Computed values

PET-OMat-S (machine-learned potential) run on CaC2-type YC2, under biaxial strain of -1% in the (001) plane finished: cell volume per atom = 13.7 Å³/atom; vs experimental value: unstrained YC2 (I4/mmm): volume 13.95 Å³/atom (diffraction)